Computed values

Crystal, Symmetry, experiment, Functional, Bulk modulus K [GPa]
FeBe3, P3m1, -, r²SCAN, 126
Sb, R-3m, "Sb (trigonal, R-3m): bulk modulus = 40.4 GPa (single crystal, 295 K, Reuss value from single-crystal elastic constants)", r²SCAN+D4, 27
BaCN2, R-3c, "BaCN2 (tetragonal, I4/mcm): bulk modulus = 69 GPa (powder, 300 K, high-pressure synchrotron X-ray diffraction in diamond anvil cell)", r²SCAN+rVV10, 41
Mn22SnB6, Fm-3m, -, r²SCAN, 111
CCsN, R3m, -, r²SCAN, 16
gold iridium oxide (AuIrO2), R-3m, -, r²SCAN, 196
Cr2O12Si5, P-1, -, r²SCAN+U, 45
lanthanum rhodium hydride (LaRhH3), Pm-3m, -, r²SCAN, 120
cesium potassium arsenide (Cs2KAs), F-43m, -, r²SCAN, 15
Co-Ni-Cu compound Co3Ni4Cu, P4/mmm, -, r²SCAN, 214
Nb-V-Cr-Al compound NbV3Cr4Al4, P-3m1, -, PBEsol, 149
calcium lanthanum samarium oxide (Ca7La2Sm2O9), I4/mmm, -, r²SCAN, 90
Ni4RuTa3Te4, P2/m, -, r²SCAN+rVV10, 61
CuZn2MnInO5, R3m, -, r²SCAN+U, 138
lithium beryllium chloride (Li2BeCl4), I-42m, -, r²SCAN, 19
gallium aluminum arsenide (Ga5AlAs6), P63cm, -, r²SCAN, 73
manganese rhodium silicide (MnRhSi), Pnma, -, r²SCAN, 156
Fe4Si5O5(PO4)(P2O7)5, P1, -, r²SCAN+U, 51
lithium tantalum oxide (LiTaO3), Pnma, "LiTaO3 (trigonal, R3c): bulk modulus = 126.36 GPa (298 K, Hill average of measured adiabatic single-crystal elastic constants)", r²SCAN, 88
CoFeIn2GaO7, P63mc, -, r²SCAN+U, 182
lanthanum rhenium oxide (La2Re2O7), Fd-3m, -, r²SCAN, 194
zirconium iron silicide (ZrFeSi), P-62m, -, r²SCAN, 142
perovskite BaS3Zr, Pnma, -, r²SCAN+rVV10, 79
calcium iron oxide (CaFe2O3), Pmmn, -, r²SCAN+U, 116